## Br6 Ge1 Mg1 in R3, No. 146, freestanding sheet, 2 layers
PBE+D3(BJ) results
electron affinity: 5.58 eV

## LaCuOS in P4/nmm, (100) surface, 6.0 Å film
PBEsol+U+D3 results
electron affinity: 2.71 eV

## (11-20) Cd5 S2 Se1 Te2 surface in R3m, No. 160, 6.5 Å film
DFT (PBE) results
electron affinity: 3.72 eV

## (11-20) Ge2 Se1 Sn1 Te2 surface in P3m1, No. 156, 8.5 Å film
LDA+SOC results
electron affinity: 4.34 eV

## akimotoite (MgSiO<sub>3</sub>) in R-3, No. 148, (11-20) face, 9.4 Å film
DFT-LDA results
electron affinity: 3.26 eV

## (010) monoclinic KO<sub>3</sub>Cl surface, 5.6 Å film
HSE06@PBE results
electron affinity: 1.01 eV

## S2 W1, neutral missing W atom in a sheet, under +1.2% of biaxial strain in its plane, 36-atom cell
DFT (PBEsol) results
electron affinity: 5.45 eV

## ZrSSe in P3m1, sheet, 1 layer
DFT-LDA results
electron affinity: 5.39 eV

## Bi1 Sb1 Se1 Te2 in R3m, No. 160, freestanding sheet, 1 layer
r2SCAN+rVV10 results
remark: doubtful
electron affinity: 4.04 eV

## Sn2S3Se in Pmn21, sheet, 2 layers
DFT-LDA results
remark: doubtful
electron affinity: 5.44 eV

## (100) Al1 Ga4 P5 surface in Imm2, No. 44, 7.8 Å film
DFT (PBE) results
electron affinity: 4.10 eV

## (010) Hg1 Te6 Zn5 surface in Cm, No. 8, 19.5 Å film
r2SCAN meta-GGA results
electron affinity: 3.74 eV

## Sb2 Sn1 Te4 in R-3m, No. 166, freestanding sheet, 2 layers
DFT-LDA results
electron affinity: 4.46 eV

## (110) rock-salt MgS surface, 11.0 Å film
DFT (PBEsol) results
electron affinity: 3.36 eV

## alpha-SnO in P4/nmm, sheet, 5 layers
PBE+D3(BJ) results
electron affinity: 4.02 eV
measured: SnO (P4/nmm): electron affinity = 3.8 eV (printed film about 4 nm thick, UPS)

## half-Heusler TiPtGe in F-43m, (110) surface, 12.5 Å film
DFT (PBE) results
electron affinity: 4.08 eV

## Pt1 S2 in P-3m1, No. 164, freestanding sheet, 4 layers
DFT (PBE) results
electron affinity: 4.84 eV

## Al4 C2 Si1, slab cut parallel to the (11-20) plane, about 7 Å thick (on the ordered crystal's own axes), with Ge for the outermost Si
DFT (PBEsol) results
electron affinity: 3.93 eV

## hexagonal Li3P in P63/mmc, (11-20) surface, 4.2 Å film
r2SCAN meta-GGA results
electron affinity: 2.11 eV

## (11-20) Ga1 In1 P2 surface in P3m1, No. 156, 10.0 Å film
r2SCAN meta-GGA results
electron affinity: 3.81 eV

## (001) tetragonal γ-LiAlO<sub>2</sub> surface, 9.4 Å film
LAK results
electron affinity: 2.30 eV

## I1 Li1, slab cut parallel to the (001) plane, about 15 Å thick, with Ag for the outermost Li
DFT (PBE) results
electron affinity: 4.03 eV

## (010) Al1 As2 In4 P3 surface in Cm, No. 8, 8.3 Å film
DFT (PBEsol) results
electron affinity: 4.03 eV

## (100) beta-Ga<sub>2</sub>O<sub>3</sub> surface, 12.1 Å film
HSE06@PBE results
electron affinity: 4.74 eV
measured: electron affinity = 4 eV (single crystal, (100) face, photoemission spectroscopy)

## (001) O4 Ti1 Zr1 surface in C2/m, No. 12, 7.2 Å film
DFT (PBEsol) results
electron affinity: 3.33 eV

## Br5 Cl1 Ge1 Hg1, freestanding sheet
HSE06@PBE results
remark: doubtful
electron affinity: 5.07 eV

## (11-20) Ga1 In1 Mg1 O4 surface in R3m, No. 160, 6.7 Å film
DFT-LDA results
electron affinity: 4.53 eV

## (010) O5 Ta2 surface in Cmmm, No. 65, 19.5 Å film
revPBE results
electron affinity: 4.41 eV
measured: O5 Ta2 (phase not stated): electron affinity = 3.3 eV

## Re1 Se4 V1, freestanding sheet
DFT-LDA results
electron affinity: 4.31 eV

## Ga1 In1 Se2 in R3m, No. 160, freestanding sheet, 1 layer
PBE+D3 results
remark: doubtful
electron affinity: 4.23 eV

## (11-20) Cd1 Hg1 Te2 surface in P3m1, No. 156, 9.2 Å film
r2SCAN meta-GGA results
electron affinity: 3.90 eV

## Sb2 Se1 Te2 in Pm, No. 6, freestanding sheet, 2 layers
DFT-LDA results
remark: doubtful
electron affinity: 4.65 eV